[PBE+D3(BJ)] In2SeS in P-6m2, +1% biaxial strain in the (0001) plane: frequency of the lowest Γ-point optical mode (negative values denote imaginary frequencies) = 19.98 1/cm
[DFT (PBE)] monoclinic ordered Ge0.5Sn2.5N4 in Pm: frequency of the lowest Γ-point optical mode (negative values denote imaginary frequencies) = 18.19 1/cm
[PBE+D3(BJ)] 2H-WSe2 in P63/mmc, under biaxial strain of +3.6% in the (0001) plane, other dimensions fixed: frequency of the lowest Γ-point optical mode (negative values denote imaginary frequencies) = 22.41 1/cm
[PET-OMat-S+D3(BJ) (machine-learned potential)] orthorhombic SnO in Pmn21, uniaxial strain ε = -0.5% along [001]: frequency of the lowest Γ-point optical mode (negative values denote imaginary frequencies) = 99.32 1/cm
[DFT (PBEsol)] tetragonal RbMg2AsSe in I-4m2, (001) in-plane biaxial strain of -0.5%: frequency of the lowest Γ-point optical mode (negative values denote imaginary frequencies) = 29.94 1/cm
[rVV10] Mo2SeTe3 in P3m1, -1% uniaxial strain along [0001]: frequency of the lowest Γ-point optical mode (negative values denote imaginary frequencies) = 24.61 1/cm
[DFT (PBE)] wurtzite AlP, uniaxial strain ε = +1% along [1-100]: frequency of the lowest Γ-point optical mode (negative values denote imaginary frequencies) = 104.9 1/cm, average ε∞ = 8.186; vs lab value: unstrained AlP (F-43m): electronic permittivity 7.54
[PW91] 4H-Ge in P63/mmc, +2% biaxial strain in the (0001) plane, other dimensions held: frequency of the lowest Γ-point optical mode (negative values denote imaginary frequencies) = 46.46 1/cm
[CHGNet 0.3.0 (machine-learned potential)] tetragonal ZrNbCN in P4/mmm, uniaxial strain ε = -1% along [001]: frequency of the lowest Γ-point optical mode (negative values denote imaginary frequencies) = 92.55 1/cm
[MACE-MPA-0 (machine-learned potential)] orthorhombic Sr2ZrRuO6 in Pmm2: frequency of the lowest Γ-point optical mode (negative values denote imaginary frequencies) = -79.23 1/cm
[rev-vdW-DF2] trigonal Pb2MgS2Se in P-3m1, (0001) in-plane biaxial strain of +2% (remark: doubtful): frequency of the lowest Γ-point optical mode (negative values denote imaginary frequencies) = -247.7 1/cm
[PET-MAD-S 1.6 (machine-learned potential)] rock-salt PbSe in Fm-3m, +1.6% uniaxial strain along [110]: frequency of the lowest Γ-point optical mode (negative values denote imaginary frequencies) = 33.90 1/cm
[r2SCAN meta-GGA] orthorhombic ordered In0.75Al0.25P0.75Sb0.25 in Amm2: frequency of the lowest Γ-point optical mode (negative values denote imaginary frequencies) = 52.14 1/cm
[DFT (PBEsol)] 3C-GaP, uniaxial strain ε = +2% along [110]: frequency of the lowest Γ-point optical mode (negative values denote imaginary frequencies) = 348.1 1/cm
[optB86b-vdW] hexagonal diamond Si in P63/mmc, +1.5% biaxial strain in the (0001) plane: frequency of the lowest Γ-point optical mode (negative values denote imaginary frequencies) = 98.50 1/cm
[r2SCAN meta-GGA] orthorhombic SnSi2Ge3 in Imm2, uniaxial strain ε = +1% along [001]: frequency of the lowest Γ-point optical mode (negative values denote imaginary frequencies) = 73.73 1/cm